Q: What does r2SCAN+rVV10 give for UB₂ (P6/mmm)?
A: The U spin magnetic moment ms is 0.99 μB.

Task: estimate the optB88-vdW result for La2Zr2O7 (Fd-3m).
Answer: elastic modulus C33 270 GPa, elastic modulus C44 89.0 GPa and elastic modulus C66 89.0 GPa

When Hf (P63/mmc) is measured, the C33 is 196.9 GPa (single crystal, 298 K), the C44 is 55.7 GPa (hexagonal, single crystal, 293 K) and the C66 is 52 GPa (single crystal, 298 K).
Q: What does r2SCAN0 give for hcp Hf?
A: The elastic modulus C33 is 248 GPa, the elastic modulus C44 is 82.3 GPa and the elastic modulus C66 is 76.1 GPa.

Task: estimate the DFT (PBEsol) result for T′-CuNd₂O₄ (remark: 4f moments left out).
Answer: magnetic moment per atom 0.0 Bohr magnetons per atom

Experimentally, SrO (Fm-3m) has a smallest direct gap of 5.79 eV (NaCl type, single crystal, 2 K, direct gap at X point).
Q: What does BEEF-vdW give for rock-salt SrO (Fm-3m)?
A: The computed lowest direct bandgap is 3.62 eV.

In the lab, LiBO2 (P21/c) shows a volume of 9.26 Å³/atom (diffraction).
Task: estimate the optB88-vdW result for monoclinic LiBO₂.
Answer: mean atomic volume 9 Å³ per atom

Experiment gives KO2 (I4/mmm) a = 5.7 Å (C11, CaC2 type, face-centred tetragonal cell).
Task: estimate the RPBE result for tetragonal KO2 (I4/mmm).
Answer: a-axis length 4.111 angstrom and unit-cell parameter c 7.040 angstrom

In experiments on Mg2Si (Fm-3m), the band gap is 0.77 eV (extrapolated to 0 K).
Task: estimate the QSGW result for Mg₂Si (Fm3̄m) (on the r2SCAN structure).
Answer: computed band gap 0.9 eV

Task: estimate the r2SCANh result for Mo₂BC (Cmcm).
Answer: B0 347 GPa

Measurements on Ge3N4 (P63/m) find a = 8.032 Å (powder diffraction).
Q: What does DFT (LDA) give for β-Ge₃N₄ (P6₃/m)?
A: The a-axis length is 7.992 angstrom and the unit-cell parameter c is 3.059 angstrom.

In experiments on FeBO3 (R-3c), the volume is 8.95 Å³/atom (diffraction).
Task: estimate the DFT (r2SCAN) result for calcite-type FeBO₃.
Answer: mean atomic volume 9 Å³ per atom

Experiment gives TlSbS2 (P-1) an electronic permittivity of 10.732 (300 K, refractive index dispersion).
Task: estimate the BLYP result for weissbergite (TlSbS2) (P-1).
Answer: high-frequency relative permittivity 6.61